Computed values

Sc2BiSbSe6 (space group Cm) was studied in r2SCAN+D3(BJ), where its volume equals 25.9 Å³ per atom. PdCu (space group R-3m) (at 9 GPa) was studied in BLYP, where its volume equals 13.8 Å³ per atom. In the lab, PdCu (Pm-3m) at ambient pressure shows a volume of 13.34 Å³/atom (diffraction).